Simulation summary

formula	symmetry	system	functional	remark	result	expt.
GaCu6Sb	No. 25	under an applied pressure of 5 GPa	DFT-r2SCAN	-	density of states N(E) averaged over approximately EF ± 0.2 eV 0.252 states/eV per atom	-
InBi3Se6	No. 166	ordered R-3m structure with 17% unlike-atom pairs	HSE06+D3(BJ)	-	calculated energy band gap 0.97 eV	Bi1.5In0.5Se3 (alloy, R-3m): band gap = 0.6 eV (film, optical)
L12 SnNi3	No. 221	-	DFT-r2SCAN	doubtful: the average over energy may be far from the value at the Fermi level itself, and can even change the other way	density of states N(E) averaged over approximately EF ± 0.2 eV 0.677 states/eV per atom	-
Sc2LaMg3	No. 123	-	DFT-PBEsol	-	lowest ω_opt(Γ) (< 0 if imaginary) 76.47 cm⁻¹	-
In2Al5P5Sb2	R3m	-3% uniaxial strain along [11-20]	PET-OMat-S (machine-learned potential)	-	mean atomic volume 24.5 Å^3/atom	-
Nb2PtSe6	No. 12	biaxial ε∥ = -1.6%, (010) plane	rev-vdW-DF2	-	mean atomic volume 21.4 Å^3/atom	-
ordered Cd0.75Hg0.25S0.5Te0.5	No. 25	-	PET-MAD-S 1.6 (machine-learned potential)	-	bulk modulus 47 GPa	-
SnSi5	No. 42	-	DFT-HSE06	-	calculated energy band gap 0.62 eV	-
ZrSnO3	No. 99	uniaxial strain ∥ [110]: -0.5%	DFT-PBEsol	-	mh* (harmonic average over directions) 0.491 m_0	-
Sn4AgCo2	No. 166	-	PET-OMat-S (machine-learned potential)	-	lowest ω_opt(Γ) (< 0 if imaginary) 65.26 cm⁻¹	-
ZrVCN	No. 160	-	rVV10	doubtful: it includes the strain energy of another functional's geometry	formation energy -0.99 eV per atom	-
ordered Sc0.25Ga0.25Al0.5N	No. 6	ordered Pm structure with 46% unlike-atom pairs	DFT-r2SCAN	-	mean atomic volume 11.6 Å^3/atom	-